1. GeSH2 (Cm, monoclinic): r2SCAN+rVV10 (remark: doubtful: it relaxed to a cell whose proportions differ from the given one's by over 8%) mean atomic volume 19 Å³/atom
2. Hf2V3Co (R-3m, rhombohedral), under uniaxial strain of +1% in the [11-20] direction: optPBE-vdW mean atomic volume 16 Å³/atom
3. Hf2Ti3Ir (R-3m): SevenNet-0 (machine-learned potential) mean atomic volume 18 Å³/atom
4. B20 cobalt monosilicide (P213, cubic), under uniaxial strain of -2.4% in the [110] direction: LDA mean atomic volume 10 Å³/atom
5. NbPt2Ni (I-4m2, tetragonal): r2SCAN mean atomic volume 15 Å³/atom
6. Ga4Al (C2/m, monoclinic): HSE06 mean atomic volume 18 Å³/atom
7. TiNH (F-43m): TPSS mean atomic volume 9 Å³/atom
8. Bi3Sb3WO12 (R3): PBEsol mean atomic volume 15 Å³/atom
9. NbMoV4 (I-4m2, tetragonal): r2SCAN mean atomic volume 15 Å³/atom
10. Zr2SiGeO8 (I-4m2): rigid-ion Morse (force field) mean atomic volume 11 Å³/atom
11. AgBr (silver(I) bromide) (P42/mnm, tetragonal): r2SCAN mean atomic volume 31 Å³/atom [experiment: AgBr (Fm-3m): volume = 24.07 Å³/atom (diffraction)]
12. LaCoNiP2 (I-4m2), -1% biaxial strain in the (001) plane: PET-OMat-S (machine-learned potential) mean atomic volume 16 Å³/atom
13. Sc4Se3S (Pm-3m): revTPSS mean atomic volume 20 Å³/atom
14. Ga3Al5As8 (R3m): PET-OMAD-S (machine-learned potential) mean atomic volume 23 Å³/atom
15. La2NiCuC (P4/mmm, tetragonal): r2SCAN+rVV10 mean atomic volume 20 Å³/atom
16. VPtGa (F-43m, cubic): PBEsol mean atomic volume 16 Å³/atom
17. Pt2Pd3Cu (P4/mmm, tetragonal): vdW-DF2 mean atomic volume 17 Å³/atom
18. Cs2Ba2BiSb (P-4m2): HSE06 mean atomic volume 54 Å³/atom
19. Cr6PdPtN2 (Fm-3m, cubic): HSE06 mean atomic volume 11 Å³/atom
20. Ag2CO3 (P21/m), +1.5% biaxial strain in the (010) plane: HSE06 mean atomic volume 14 Å³/atom [experiment: unstrained Ag2CO3 (P21/m): volume = 12.57 Å³/atom (diffraction)]
21. KCN (potassium cyanide) (Cc, monoclinic): HSE06 (remark: doubtful: the cell isn't fully relaxed) mean atomic volume 23 Å³/atom
22. ZnMnO3 (R-3, rhombohedral): HSE06 mean atomic volume 10 Å³/atom
23. TiTaC2 (P-3m1, trigonal): PBEsol mean atomic volume 10 Å³/atom
24. Sr2PdCuAs2 (P-6m2, hexagonal): HSE06 mean atomic volume 23 Å³/atom
25. tetragonal CsAgCl2: LDA mean atomic volume 28 Å³/atom [experiment: CsAgCl2 (Cmcm): volume = 29.84 Å³/atom (diffraction)]
26. Co2AlGe2 (P-3m1, trigonal): HSE06 mean atomic volume 13 Å³/atom
27. Zr2In (I4/mmm): PET-OMAD-S (machine-learned potential) mean atomic volume 22 Å³/atom
28. CaCu2SiSe4 (I-42m, tetragonal): HSE06 mean atomic volume 24 Å³/atom
29. KPbSeI (R3m, rhombohedral): rMS-RPBEl mean atomic volume 38 Å³/atom
30. CaHgBr2 (R-3m, rhombohedral): LDA mean atomic volume 35 Å³/atom
31. ScZrRuCo (F-43m): MS-B86bl (remark: doubtful: a missing or small moment may come from starting with too little spin, or none) mean atomic volume 16 Å³/atom
32. ZrIrAuAl (F-43m): PBEsol mean atomic volume 17 Å³/atom